First-principles data

Q: What does r2SCAN give for Nb2V2C3 (C2/m)?
A: The formation energy per atom is -0.7 eV per atom.

Q: What does HSE06 give for Rb3MnF7 (P4/mbm)?
A: The theoretical minimum direct energy gap is 4.38 eV, the density ρ is 3.77 g/cm^3 and the energy above the lowest-energy combination of other phases is 5 meV/atom.

Task: estimate the r2SCAN+rVV10 result for Ag2Br3 (R-3c).
Answer: formation energy per atom -0.3 eV per atom

Q: What does DD-r2SCANH with spin-orbit coupling give for Ca4Ta2O9 (P-3c1)?
A: The DD-r2SCANH minimum direct gap minus fundamental gap is 0.00 eV.

Task: estimate the r2SCAN result for the (105) face of Nb2Pd (I4/mmm).
Answer: specific surface energy 2.0 J/m2

Q: What does r2SCAN+rVV10 give for the (111) face of AuSbSr2 (Fm-3m)?
A: The valence band maximum below the vacuum level is 3.0 eV.

Q: What does r2SCAN+rVV10 give for In3MgSc4 (Pmma)?
A: The density ρ is 5.15 g/cm^3, the energy above the lowest-energy combination of other phases is 24 meV/atom, the atomization energy per atom is 3.78 eV per atom and the D(EF) is 0.48 per eV per atom.

Task: estimate the r2SCAN+rVV10 result for Ac3CPb (Pm-3m).
Answer: cell volume per atom 32 Å3/atom

Task: estimate the r2SCAN result for MgAgIn2 (P4/mmm).
Answer: theoretical electronic band gap 0.0 eV

Task: estimate the r2SCAN+rVV10 result for Sc2AgTl (Fm-3m).
Answer: density ρ 7.90 g/cm^3, energy above the lowest-energy combination of other phases 9 meV/atom, atomization energy per atom 3.84 eV per atom and D(EF) 0.74 per eV per atom

Task: estimate the HSE06 result for AgAlMg2S4 (I-42m).
Answer: magnetization M 0.0 μB/atom

Q: What does r2SCAN+U give for BaCu2O8V2 (I-42d)?
A: The cell volume per atom is 13 Å3/atom.
Experiment gives it a volume of 12.72 Å³/atom (diffraction).

Q: What does r2SCAN give for the (10-17) face of B2CaHfO6 (R-3)?
A: The specific surface energy is 0.9 J/m2.

Q: What does r2SCAN give for the (0001) face of Ga2Ni3Zr (P63/mmc)?
A: The specific surface energy is 1.7 J/m2.

Q: What does r2SCAN give for Ca3InMg2 (P-3m1)?
A: The cell volume per atom is 30 Å3/atom.

Task: estimate the HSE06 result for GeSrTe5Y4 (C2/m).
Answer: cell volume per atom 33 Å3/atom

Task: estimate the r2SCAN result for the (21-30) surface of wurtzite BeO (P63mc).
Answer: specific surface energy 1.6 J/m2

Task: estimate the BEEF-vdW result for Hf2N3Zr2 (C2/m) (compare: mixture).
Answer: energy of formation ΔEf at the BEEF-vdW level -1.444 eV per atom, BEEF-vdW ensemble standard deviation of the formation energy 0.197 eV per atom, ensemble uncertainty of the reaction energy for formation from the competing phases 12 meV/atom and ensemble probability of stability against decomposition into its competing phases 5 %

Task: estimate the r2SCAN result for B2GdRu3 (P6/mmm).
Answer: cell volume per atom 13 Å3/atom
Measurements on it find a volume of 13.17 Å³/atom (diffraction).

Q: What does r2SCAN give for BaTl2Pb4 (C2/m)?
A: The magnetization M is 0.0 μB/atom.

Task: estimate the r2SCAN result for As4S10 (arsenic pentasulfide) (R3c).
Answer: electronic part of the relative permittivity at the r²SCAN level 4.01

Q: What does ensemble Monte Carlo (on r2SCAN's valleys corrected by HSE06) give for AlAuS4Zn2 (I-42m)?
A: The drop in electron drift velocity from its peak to its value at twice the peak field is 32 %, the peak electron drift velocity is 1.76 10⁷ cm/s, the average electron transit velocity for the first 50 nm traveled in a 100 kV/cm field is 1.99 10⁷ cm/s and the electron drift velocity under an applied field of 100 kV/cm is 1.63 10⁷ cm/s.

Task: estimate the a model fitted to full electron-phonon transport (PBEsol, on bands fitted to HSE06's) result for LiNbO3-type zinc metagermanate.
Answer: maximum n-type power factor (direction-averaged, from a model fitted to full matrix elements) 4.2 μW/(cm K²)

Task: estimate the r2SCAN result for the (201) face of LaNi4Pt (Cmmm).
Answer: specific surface energy 1.8 J/m2

Task: estimate the r2SCAN+rVV10 result for Ag2HgGeTeS3 (Cm).
Answer: minimum r2SCAN+vdW frequency of the Γ-point optical and cell-doubling zone-boundary phonons 15 cm-1

Task: estimate the an optimally tuned hybrid (PBE-based) result for MgO5Zn4 (P3m1).
Answer: tuned short-range exact-exchange admixture 36.7 % and spread of the Wannier function used for tuning 0.88 Å²

Q: What does r2SCAN+rVV10 give for the (11-20) surface of Ca4TeSe3 (R3m)?
A: The valence band maximum below the vacuum level is 5.3 eV.

Task: estimate the MPB, on r2SCAN with the gap of HSE06 result for Ca2N2Zn (I4/mmm).
Answer: smallest centre-to-centre separation of a waveguide pair at λ = 1550 nm 1565 nm

Q: What does r2SCAN give for CaSrZn (P4/nmm)?
A: The electrical resistivity of a square nanowire 8 nm wide at 300 K (r2SCAN, with any SOC correction) is 32.9 μΩ·cm, the τ_Drude (300 K, r2SCAN, SOC-corrected where applicable) is 12.2 fs, the r2SCAN Ziman electron-phonon resistivity at 77 K, SOC-corrected where applicable is 5.29 μΩ·cm, the r2SCAN plasma energy including any spin-orbit correction is 3.96 eV, the temperature coefficient of the phonon-limited resistivity at 300 K (r2SCAN, with any spin-orbit correction) is 0.345 % per K and the ρ_max/ρ_min over directions (r2SCAN, SOC-corrected where applicable) is 1.06.

Q: What does r2SCAN+rVV10 give for Ba2P2Zn (Ibam)?
A: The phonon thermal conductivity κph in the direction where it is highest, from the Boltzmann equation with r2SCAN at 300 K is 2.62 W m-1 K-1.

Task: estimate the strained cells' stresses (r2SCAN) result for Cd2SSe (P3m1).
Answer: longitudinal (P-wave) modulus fed into AMSET 76 GPa

Q: What does HSE06 give for P4SiSnZn2 (I-4)?
A: The cell volume per atom is 21 Å3/atom.